DFT results

ScPd2Ni (P4/mmm), spins alternating (100) planes / PBEsol / net magnetic moment 0.00 μB/atom
wurtzite CdS (P6₃mc), +1.5% [0001]/[112̄0] shear strain / HSE06 / calculated smallest direct gap 2.183 eV / energy relative to the unstrained cell 0.305 meV/atom / shear stress 0.243 GPa; vs experimental value: unstrained CdS (greenockite, P63mc): band gap = 2.4 eV
Nb₂MoO₆ (P3̄1m), P3̄1m-type order, 33% pairs of dissimilar atoms / PBEsol+DMFT / largest lasting moment of a d shell in the paramagnet 0.267 μB / largest instantaneous moment of a d shell 1.690 μB / mass enhancement of the quasiparticles 1.244
cubic Laves phase TiCr₂ / PBEsol (remark: doubtful: the k-mesh, or the interpolation on it, may be too coarse) / density of states within about 0.2 eV of the Fermi level 0.550 states/eV per atom
Pb₂FeH₆ (Fm3̄m) / HSE06 / volume 10.9 Å³/atom
ordered Cs₀.₂₅Rb₀.₂₅K₀.₅SrBi (I4mm), under biaxial strain of +1.6% in the (001) plane / PET-OMAD-S+D3(BJ) (machine-learned potential) / volume 43.6 Å³/atom
CuV2O6 (P-1), -2.4% biaxial strain in the (001) plane, other dimensions held / PBEsol+U / largest spin moment on one atom 0.674 μB; vs experimental value: CuV2O6 (P-1): ordered moment = 0.72 μB (for Cu, assuming one of two possible magnetic structures, extrapolated to 0 K, by neutron diffraction, on a powder)
Mo₂Rh₃Co₃ (Amm2) / PET-OMat-S (machine-learned potential) / lowest optical phonon at the zone centre (negative if imaginary) 117.0 cm⁻¹